Simulation summary

According to LDA, ordered MoVS₃.₅Se₀.₅ (Pm) has a DOS near E_F (about ±0.4 eV) of 0.416 states/eV per atom, a largest local spin magnetic moment μ_spin of 0.000 μ_B and a spin polarization P close to the Fermi level of -15.38 %.
As measured, CaMgSi (Pnma) has a band gap of 0.26 eV (photoemission). According to HSE06, CaMgSi (calcium magnesium silicide) (Pnma) has a calculated E_g (direct) of 0.276 eV.